DFT results

Q: What does CAM-B3LYP give for MgZn$_{2}$O$_{3}$ (P3m1, No. 156) (+4.5% biaxial strain in the (0001) plane)?
A: The calculated VBM–CBM gap is 5.91 eV.
Experimentally, MgZn2O3 (alloy, P63mc) has a band gap of 3.99 eV (film, optical transmission).

Q: What does DFT (PBEsol) give for MgCd$_{2}$Se$_{3}$ (Cmc2$_{1}$, No. 36)?
A: The calculated VBM–CBM gap is 1.21 eV.

Q: What does DFT (PBEsol) give for hexagonal CsMgCl3 (P63/mmc)?
A: The calculated VBM–CBM gap is 5.22 eV.
As measured, it has a band gap of 8.5 eV.

Task: estimate the r²SCAN+D3(BJ) result for SnSSe (P3m1).
Answer: calculated VBM–CBM gap 0.96 eV
When SnSSe (alloy, P-3m1) is measured, the band gap is 1.59 eV (nanostructure, diffuse reflectance).

Task: estimate the TASK result for BiMoN$_{3}$ (Cmcm, No. 63) (-2% biaxial strain in the (001) plane).
Answer: calculated VBM–CBM gap 0.75 eV

Q: What does PBEsol+DMFT give for FeCo$_{2}$NiN (P4/mmm, No. 123)?
A: The calculated VBM–CBM gap is 0.00 eV.

Q: What does DSH give for SiGeBi$_{2}$Se$_{6}$ (P31m, No. 157)?
A: The calculated VBM–CBM gap is 1.24 eV.

Q: What does HSE06 hybrid DFT give for BaRh2GaAs (I4mm) (-0.5% biaxial strain in the (100) plane)?
A: The calculated VBM–CBM gap is 0.00 eV.